First-principles data

Crystal & Symmetry & System & Functional & Remark & Result & measured \\
\hline
Al$_{4}$P$_{3}$As & Cm, #8 & - & GFN1-xTB (tight binding) & - & Hill-averaged shear modulus G$_{H}$ 35.96 GPa; E$_{VRH}$ 92.00 GPa; polycrystalline Poisson's ratio ν (Hill average) 0.279; empirical-model Hv 5.429 GPa; longitudinal wave speed c$_{L}$ in a polycrystal 6.630 km s⁻¹; polycrystalline transverse sound velocity 3.669 km s⁻¹ & - \\
B2 TiCu & - & - & DFT (PBE) & - & mean atomic volume 14.7 Å³/atom & TiCu (P4/mmm): volume 14.08 Å³/atom (diffraction) \\
TiCo$_{6}$Ge$_{6}$ & P6/mmm, #191 & - & DFT (PBE) & - & formation energy -0.28 eV per atom & - \\
KLaHf2O6 & P4/mmm & at 3 GPa & HSE06@PBE & - & calculated VBM–CBM gap 5.28 eV & - \\
Sr$_{2}$ZrTiO$_{6}$ & P4/mbm, #127 & - & DFT (PBEsol) & - & average electron effective mass 0.64 m0 & - \\
Ru$_{3}$Ge & Pm-3m, #221 & - & PBE+rVV10L & - & density of electronic states g(E) within roughly 0.2 eV on either side of the Fermi level 1.727 states/eV per atom; average Fermi velocity 2.504 10⁵ m/s; spin polarization around the Fermi energy -4.98 % & - \\
Ba$_{2}$ZrTiO$_{6}$ & P4/mmm, #123 & ε = +2% along [001], all other strain components zero & DFT (r2SCAN) & - & strain energy 4.609 meV atom⁻¹; uniaxial normal stress (compression negative) 5.666 GPa & - \\
MgZn3S2Se2 & P3m1 & at 8 GPa & PBE+D3(BJ) & - & direction-averaged hole mass m$_{h}$ (harmonic mean) 0.367 m0 & - \\
BaCaSn2O6 & P4/mmm & - & DFT (PBE) & - & D$_{calc}$ 6.058 g/cm3; mean nearest-neighbour distance 2.217 angstrom; length of lattice vector a 4.123 angstrom; lattice parameter c 8.238 angstrom; mean distance d$_{avg}$ of the 12 nearest atoms from the Ba site 2.960 angstrom & - \\
BaSrNiAsO$_{6}$ & I-4m2, #119 & - & PET-OMat-S (machine-learned potential) & - & mean atomic volume 12.6 Å³/atom & - \\
carborundum & P-6m2, #187 & - & DFT (r2SCAN) & - & formation energy 1.12 eV per atom & SiC (3C, F-43m): formation enthalpy -62.7 kJ/mol (298 K) \\
In$_{3}$B$_{2}$P$_{2}$As$_{3}$ & R3m, #160 & - & MACE-MPA-0 (machine-learned potential) & - & Hill-averaged shear modulus G$_{H}$ 23.12 GPa; E$_{VRH}$ 62.42 GPa; elastic constant C$_{11}$ 105.0 GPa; elastic constant C$_{12}$ 47.77 GPa; elastic constant C$_{13}$ 44.62 GPa; elastic constant C$_{33}$ 145.7 GPa & - \\
SnBiSbTe$_{4}$ & - & two-dimensional structure & DFT (PBEsol) & - & average electron effective mass 0.10 m0 & - \\
Cd$_{4}$Se$_{3}$S & Pm-3m, #221 & (001)-plane biaxial strain: -1% & WC & doubtful & density of electronic states g(E) within roughly 0.2 eV on either side of the Fermi level 0.153 states/eV per atom & - \\
Sc$_{2}$AlN$_{3}$ & P-3m1, #164 & under uniaxial strain of +1.2% in the [0001] direction & DFT (PBE) & - & mean strain normal to the load axis -0.182 % & - \\
Mn$_{2}$FeCo & Immm, #71 & - & revPBE & - & net spin moment 1.63 μB/atom & - \\